Sr14Al8Ge3 (R-3): calculated and measured properties

### Volume
| source | value | notes |
|---|---|---|
| r2SCAN meta-GGA | 33.18 Å³/atom | calculated |
| expt. | 33.15 Å³/atom | diffraction |